Calculated properties

Calculations on quadruple perovskite V4Cu3CaO12 with r2SCAN yield a volume of 9.6 Å³/atom. When it is measured, the volume is 9.66 Å³/atom (diffraction).
With r2SCAN, we obtain for ZrCu2CaO4 (Pbcm, no. 57) a volume of 14.4 Å³/atom.
With HSE06, we obtain for N2S3O2 (C2/c, no. 15) a calculated band gap of 2.14 eV.
With r2SCAN, we obtain for Sr2TaO4 (I4/mmm) a bulk modulus of 145 GPa.
With GW (G₀W₀@r2SCAN), we obtain for M-type TaHoO4 (remark: 4f levels left out) a calculated band gap of 6.38 eV.
Calculations on V2TiO7 (C2/m, no. 12) with HSE06 yield a calculated least direct gap of 3.06 eV.
Calculations on SnTe(111) (P213, no. 198) with r2SCAN+rVV10 yield a surface energy of 0.40 J/m2.
Calculations on Na2SiO3 (Cmc21, no. 36) with r2SCAN yield a hole self-trapping energy of 0.85 eV and a depth of the self-trapped hole's level of 2.13 eV.
Calculations on Cs5B2C4 (C2221, no. 20) with r2SCAN+rVV10 yield a calculated band gap of 0.00 eV.
With r2SCAN, we obtain for AgPS (Pnma) a formation energy of -0.16 eV/atom.
With r2SCAN, we obtain for MgPd5Si (P4/mmm) a volume of 15.3 Å³/atom.
Calculations on the point defect H_i in ZnYAsO (R-3m, no. 166) with a hydrogen-like model (on r2SCAN's band mass) (remark: a hydrogen-like estimate) yield a defect's acceptor level, above the valence-band top of 0.02 eV and a defect's deepest level, from the nearer band edge of 0.02 eV.
With r2SCAN, we obtain for La4C5 (Pbam, no. 55) a net magnetic moment of 0.00 μB/atom.
Calculations on Bi3Sr6O(110) (Cmc21, no. 36) with r2SCAN+rVV10 yield a surface energy of 0.54 J/m2.
With r2SCAN, we obtain for Os2CoRe (Pmmn, no. 59) a density of 19.57 g/cm³, a cohesive energy of 7.12 eV/atom and a states at Fermi level of 0.467 per eV per atom.
Calculations on TlGaF6 (R-3) with r2SCAN+rVV10 yield a mean electron effective mass of 0.57 m_e.